{"formula": "orthorhombic Ni-Pt compound Ni2Pt", "sg": "Immm", "xc": "r²SCAN", "E_form [eV per atom]": -0.1}
{"formula": "rhombohedral NaBaTiNbO6", "sg": "R3m", "xc": "HSE06", "E_form [eV per atom]": -2.9}
{"formula": "rhombohedral La2SnO2S2", "sg": "R-3m", "xc": "r²SCAN", "E_form [eV per atom]": -2.6}
{"formula": "orthorhombic Mg3HgPo4", "sg": "Pmn21", "xc": "r2SCAN+rVV10", "E_form [eV per atom]": -0.5}
{"formula": "hexagonal lutetium tantalum nitride (Lu2Ta3N4)", "sg": "P63/mmc", "xc": "r²SCAN", "E_form [eV per atom]": -1.5}
{"formula": "orthorhombic ScGaTi2Ta2O12", "sg": "Cmm2", "xc": "r²SCAN", "E_form [eV per atom]": -3.1}
{"formula": "monoclinic zinc platinum oxide (ZnPtO2)", "sg": "C2/m", "xc": "HSE06", "E_form [eV per atom]": -0.7}
{"formula": "rhombohedral platinum iridium oxide (PtIrO2)", "sg": "R-3m", "xc": "r²SCAN", "E_form [eV per atom]": -0.4}
{"formula": "trigonal CdZnSn2GeTe3Se2", "sg": "P3m1", "xc": "r²SCAN", "E_form [eV per atom]": -0.4}
{"formula": "orthorhombic cesium iron ruthenium oxide (Cs4FeRuO6)", "sg": "Amm2", "xc": "r2SCAN+U", "E_form [eV per atom]": -1.5}
{"formula": "LaVO4", "sg": "P21/c", "xc": "r2SCAN+U", "E_form [eV per atom]": -3.2}
{"formula": "cubic Pt-Hg compound PtHg4", "sg": "Im-3m", "measured": "formation enthalpy = -82 kJ/mol, or -0.17 eV/atom (quoted)", "xc": "r²SCAN", "E_form [eV per atom]": -0.2}
{"formula": "tetragonal lanthanum indium nitride (LaInN2)", "sg": "I-42d", "xc": "r²SCAN", "E_form [eV per atom]": -0.7}
{"formula": "orthorhombic KSiH3 (potassium silanide)", "sg": "Pnma", "xc": "HSEsol", "E_form [eV per atom]": -0.2}
{"formula": "triclinic Zn3As2 (zinc arsenide)", "sg": "P-1", "measured": "Zn3As2 (phase not stated): formation enthalpy = -32 kcal/mol (298 K)", "xc": "r²SCAN", "E_form [eV per atom]": -0.2}
{"formula": "monoclinic copper gold tungsten telluride (CuAuWTe4)", "sg": "P21/m", "xc": "r²SCAN", "E_form [eV per atom]": 0.0}